compound & symmetry & theory & volume [A^3/atom] & experiment \\
\hline
Mg2I2O9 & #1 & r²SCAN & 11 & - \\
Tl2HfSe3 & #11 & r²SCAN & 29 & volume 27.78 Å³/atom (296 K, diffraction) \\